Calculated properties

Measurements on Ca3NPb (Pm-3m) find a band gap of 0 eV (metallic, no gap). With r2SCAN meta-GGA, we obtain for cubic antiperovskite Ca₃NPb a computed band gap of 0.0 eV. Calculations on BeGeLi₂O₄ (I-4, no. 82) with HSE06 hybrid DFT yield a computed band gap of 6.5 eV. Calculations on CrAs2O7 (P1) with r2SCANh yield a computed band gap of 1.4 eV. With HSE06 hybrid DFT, we obtain for LaBe2H7 (P41212) a computed band gap of 3.2 eV. Calculations on Cl₂CsO₄Sb₃ (P1, no. 1) with r2SCANh yield a computed band gap of 4.7 eV. Calculations on AgF₃Hg (R3c, no. 161) with HSE06 hybrid DFT yield a computed band gap of 1.6 eV. Calculations on Mg3TeSeS (Cc) with HSE06 hybrid DFT yield a computed band gap of 3.6 eV. With HSE06 hybrid DFT, we obtain for LiYTe2 (R-3m) a computed band gap of 1.6 eV. Calculations on Re3GeAs6 (R-3m) with HSE06 hybrid DFT yield a computed band gap of 1.2 eV. With HSE06 hybrid DFT, we obtain for GeKNO (Pca2₁, no. 29) a computed band gap of 4.5 eV. Calculations on EuGaPtSn (Cmc2₁, no. 36) with r2SCAN meta-GGA yield a computed band gap of 0.0 eV. Calculations on cubic vacancy-ordered double perovskite I₆Rb₂Sn with HSE06 hybrid DFT yield a computed band gap of 0.7 eV. With HSE06 hybrid DFT, we obtain for MoO₆Ra₂Sr (I4/m, no. 87) a computed band gap of 3.5 eV. Calculations on CGe₂ThTi₂ (P4/mmm, no. 123) with r2SCAN meta-GGA yield a computed band gap of 0.0 eV. Calculations on LuS₃Sc (Pnma, no. 62) with r2SCAN meta-GGA yield a computed band gap of 2.1 eV. With r2SCAN+U, we obtain for Cu₂NiO₄ (P-1, no. 2) a computed band gap of 0.0 eV. With r2SCAN meta-GGA, we obtain for Ra2NiFeO6 (R-3m) a computed band gap of 1.3 eV. With r2SCAN+U, we obtain for Li3Fe3SbO8 (C2/m) a computed band gap of 0.6 eV. When Bi2O3 (P21/c) is measured, the band gap is 2.8 eV (approximate). Calculations on ε-Bi₂O₃ with HSE06 hybrid DFT yield a computed band gap of 3.3 eV. In experiments on AgCl (Fm-3m), the band gap is 3.2 eV (indirect). With r2SCAN meta-GGA, we obtain for rock-salt AgCl a computed band gap of 1.5 eV. Calculations on F₆GeLi₂ (P4₂/mnm, no. 136) with HSE06 hybrid DFT yield a computed band gap of 8.8 eV. With HSE06 hybrid DFT, we obtain for O₆RhSc₃ (R-3, no. 148) a computed band gap of 3.9 eV. With HSE06 hybrid DFT, we obtain for CaCl₃Rb (R-3, no. 148) a computed band gap of 6.8 eV. With r2SCAN+U, we obtain for CoO₃Si (P2₁, no. 4) a computed band gap of 3.8 eV. With HSE06 hybrid DFT, we obtain for IrPSe (Pmn2₁, no. 31) a computed band gap of 1.6 eV. Calculations on MgO₅Sn₂ (Cm, no. 8) with DD-r2SCANH with spin-orbit coupling yield a computed band gap of 5.1 eV. Calculations on AsLiO₃ (C2/c, no. 15) with HSE06 hybrid DFT yield a computed band gap of 5.3 eV. With HSE06 hybrid DFT, we obtain for LiAuSe (Fddd) a computed band gap of 2.2 eV. Calculations on F₂InTl (P2₁/m, no. 11) with r2SCAN+rVV10 yield a computed band gap of 0.9 eV. With DFT (PBE), we obtain for CoCsF₄ (P4/mmm, no. 123) a computed band gap of 0.4 eV. With HSE06 hybrid DFT, we obtain for I₇Tl (P2/m, no. 10) a computed band gap of 1.2 eV. Calculations on F₆IrSc (R-3, no. 148) with evGW0 yield a computed band gap of 6.0 eV.